Computed values

At the PBE+D3(BJ) level, Al2GaN3 in P3m1, trigonal (P3m1 order with 33% unlike pairs) shows a calculated minimum vertical band gap of 3.420 eV. Experiment gives Al2GaN3 (alloy, P63mc) a band gap of 4.87 eV (film, optical transmittance and reflectance).

At the DFT (PBE) level, AlGa3O6 in Cm, monoclinic (+0.5% biaxial strain in the (100) plane) (remark: doubtful) shows a hole effective mass m_h* harmonically averaged over directions of 3.485 m₀.

According to SCAN, TiAlBaLaO6 in F-43m, cubic (remark: doubtful) has a hole effective mass m_h* harmonically averaged over directions of 1.081 m₀.

At the DFT (PBEsol) level, ZnTe (zinc telluride) in Cmcm, orthorhombic (on the lattice of MnTe) (remark: doubtful) shows a density of states within about 0.4 eV of the Fermi energy of 0.241 states/eV per atom.

According to DFT (PBEsol), Si8C7Ge in Pm, monoclinic (+1.5% uniaxial strain along [010]) has a lattice constant a of 5.512 angstrom, a unit-cell edge length b of 3.181 angstrom, a unit-cell edge length c of 10.48 angstrom, a mass density of 3.446 g/cm³, an average nearest-neighbour interatomic distance of 1.916 angstrom and a shortest Ge–neighbor distance in the first coordination shell of 2.191 angstrom.

According to DFT (LDA), GaInSeTe2 in R3m, rhombohedral has a ΔE_f of -0.27 eV per atom.

According to PBEsol+D3(BJ), In2CdSe2Te2 in C2, monoclinic (+3% uniaxial strain along [100]) has a hole effective mass m_h* harmonically averaged over directions of 0.222 m₀, an energy difference ΔE with respect to the unstrained lattice of 4.965 meV per atom and a uniaxial tensile stress (negative in compression) of 1.515 GPa.

According to DFT (PBEsol), B1 cesium bromide has a calculated energy gap of 4.32 eV. As measured, CsBr (Pm-3m) has a band gap of 7.3 eV.

According to DFT (PBEsol), ZrGeSiO6 in P2, monoclinic has an average electron effective mass of 0.78 m₀.

At the mBJ level, ZnMgO2 in R-3m, rhombohedral (-1% biaxial strain in the (0001) plane) shows a hole effective mass m_h* harmonically averaged over directions of 1.481 m₀.

At the GLLB-SC level, K2PtC2 in P-3m1 (+2% uniaxial strain along [11-20]) (remark: doubtful) shows a hole effective mass m_h* harmonically averaged over directions of 0.579 m₀.

At the DFT (PBE) level, FeNi in Pm-3m shows a magnetic moment of 1.77 μB per atom. In experiments on Fe0.5Ni0.5 (alloy, Fm-3m), the saturation moment per atom is 1.69 μB (experimental value quoted from Swartzendruber et al.).

According to DFT (PBEsol), CSi7 in Cm, monoclinic (-0.75% biaxial strain in the (001) plane) has a density of states within about 0.2 eV of the Fermi energy of 0.073 states/eV per atom, an energy difference ΔE with respect to the unstrained lattice of 1.308 meV per atom and a mean in-plane stress σ_∥ (positive = tensile) of -1.603 GPa.

At the Stillinger-Weber (force field) level, tiemannite (mercury selenide) (-1.2% biaxial strain in the (111) plane) shows a cell volume per atom of 27.8 A^3/atom. In the lab, unstrained HgSe (F-43m) shows a volume of 27.98 Å³/atom (diffraction).

According to GW (G0W0@PBE), KTaO3 (potassium tantalate) in Pm-3m, cubic has a calculated energy gap of 3.42 eV. When it is measured, the band gap is 3.4 eV.

According to Vashishta (force field), InP (indium phosphide) (-1% biaxial strain in the (001) plane) has an energy difference ΔE with respect to the unstrained lattice of 1.532 meV per atom and a mean in-plane stress σ_∥ (positive = tensile) of -0.978 GPa.

At the WC level, Al4In2P3As3 in Cm, monoclinic shows a cell volume per atom of 23.6 A^3/atom.

At the DFT (PBEsol) level, CdZnS2 in P3m1 shows a cell volume per atom of 22.3 A^3/atom.

At the PET-OMat-S (machine-learned potential) level, InAl5P2As4 in Pmm2 (+2.4% biaxial strain in the (010) plane) shows a cell volume per atom of 24.3 A^3/atom.

At the DFT (PBEsol) level, PbZrBa2O6 in P4/mmm, tetragonal shows a lattice constant a of 4.232 angstrom, a unit-cell edge length c of 8.420 angstrom, a mass density of 7.368 g/cm³, an average nearest-neighbour interatomic distance of 2.270 angstrom, a shortest Pb–neighbor distance in the first coordination shell of 2.116 angstrom and a longest Pb bond length in the first coordination shell of 2.154 angstrom.

At the MACE-MPA-0 (machine-learned potential) level, Mo2NbNi in Fm-3m, cubic shows a G_Hill of 33.58 GPa, a modulus of elasticity (Hill average) of 96.07 GPa, an elastic stiffness constant C11 of 241.9 GPa, an elastic stiffness constant C12 of 225.2 GPa, an elastic stiffness constant C44 of 76.54 GPa and a ν (Hill average) of 0.431.

According to DFT (r2SCAN), Na3YBr6 (sodium yttrium bromide) in Fm-3m, cubic has a lattice constant a of 11.13 angstrom, a mass density of 3.070 g/cm³, an average nearest-neighbour interatomic distance of 2.998 angstrom, a shortest Y–neighbor distance in the first coordination shell of 2.758 angstrom and a longest Y bond length in the first coordination shell of 2.758 angstrom.

According to DFT (PBE), Sn2CuAgNi4 in P4/mmm, tetragonal (+1% uniaxial strain along [100]) has a cell volume per atom of 14.5 A^3/atom.

According to DFT (PBEsol), Al3Pb2 in Immm, orthorhombic has a density of states within about 0.2 eV of the Fermi energy of 0.431 states/eV per atom.